Calculated properties

DFT (r2SCAN) run on Au1 In2 Sr8 (C2/m) finished: magnetic moment = 0.00 μB per atom
r²SCAN+U run on monoclinic titanium monoxide (C2/m) finished: magnetic moment = 0.00 μB per atom
r²SCAN+rVV10 run on dibarium nitride (Ba2N) (C2/m) finished: magnetic moment = 0.00 μB per atom
DFT (r2SCAN) run on Au1 Sr6 Zn1 (I4/mmm) finished: magnetic moment = 0.00 μB per atom
r²SCAN+rVV10 run on Am1 Cl6 Fr2 Li1 (Fm-3m) finished: magnetic moment = 0.60 μB per atom
DFT (r2SCAN) run on neptunium nitride (NpN) (Fm-3m) finished: magnetic moment = 1.86 μB per atom [expt.: saturation moment per atom 0.7 μB (NaCl type)]
PBE0 run on delafossite CuFeO2 (R-3m) (remark: in its own antiferromagnetic order) finished: magnetic moment = 0.00 μB per atom [expt.: saturation moment per atom 1.25 μB (delafossite, rhombohedral, powder, in a saturating field, 8 K, pulsed-field magnetization)]
r²SCAN+U run on As1 Ca1 Co1 O5 (P212121) finished: magnetic moment = 0.00 μB per atom
r²SCAN+rVV10 run on Ba3 S1 Sr1 (Pm-3m) finished: magnetic moment = 0.00 μB per atom
DFT (r2SCAN) run on Cr2 Ga1 V1 (P42/mmc) finished: magnetic moment = 0.00 μB per atom
DFT (r2SCAN) run on Ac1 Al1 Ir1 O6 (P312) finished: magnetic moment = 0.00 μB per atom
hybrid DFT (HSE06) run on Ce1 Pt2 (Fd-3m) (remark: in its own antiferromagnetic order) finished: magnetic moment = 0.00 μB per atom
DFT (r2SCAN) run on Lu1 N1 Np1 O1 (Pmma) finished: magnetic moment = 0.00 μB per atom
r²SCAN+rVV10 run on Ba4 O1 Rh1 (P2/m) finished: magnetic moment = 0.00 μB per atom
DFT (r2SCAN) run on Ag1 C1 La3 (C2/m) finished: magnetic moment = 0.00 μB per atom
DFT (r2SCAN) run on Ag1 Sr1 Y1 (I4mm) finished: magnetic moment = 0.00 μB per atom
DFT (r2SCAN) run on CsCr4VSe8 (P-1) finished: magnetic moment = 1.00 μB per atom
DFT (r2SCAN) run on Ag1 Ca6 Mg1 (I4/mmm) finished: magnetic moment = 0.00 μB per atom
DFT (r2SCAN) run on Mn1 Si3 V12 (Pmmm) finished: magnetic moment = 0.06 μB per atom
r²SCAN+rVV10 run on Tc1 Te4 W1 (P1) finished: magnetic moment = 0.00 μB per atom
DFT (r2SCAN) run on Mn1 S4 Sr1 Y1 (P-1) finished: magnetic moment = 0.00 μB per atom
DFT (r2SCAN) run on perovskite calcium iridate finished: magnetic moment = 0.20 μB per atom [expt.: CaIrO3 (Cmcm): saturation moment per atom 0.008 μB (polycrystal, 5 K, SQUID magnetometry)]
DFT (r2SCAN) run on Al1 Cu1 Sr2 (Amm2) finished: magnetic moment = 0.00 μB per atom
r²SCAN+rVV10 run on Ba8 P4 Sb1 (F-43m) finished: magnetic moment = 0.00 μB per atom
DFT (r2SCAN) run on B6 Ba7 Bi1 O18 (R-3) finished: magnetic moment = 0.00 μB per atom
DFT (r2SCAN) run on ordered Hf2.5Ti0.5Fe2 (P4/mmm) finished: magnetic moment = 0.03 μB per atom
DFT (r2SCAN) run on Bi1 Ge2 Sr5 (I4/mcm) finished: magnetic moment = 0.00 μB per atom
DFT (r2SCAN) run on Co1 La1 Y1 (Immm) finished: magnetic moment = 0.00 μB per atom
DFT (r2SCAN) run on CuAlOTe (P4/nmm) finished: magnetic moment = 0.00 μB per atom
r²SCAN+U+rVV10 run on Br4 Cl3 Te1 V3 (P1) finished: magnetic moment = 0.55 μB per atom
DFT (r2SCAN) run on In3 Pd4 Ti2 (C2/m) finished: magnetic moment = 0.11 μB per atom
r²SCAN+rVV10 run on Ba4Rh (P2/m) finished: magnetic moment = 0.02 μB per atom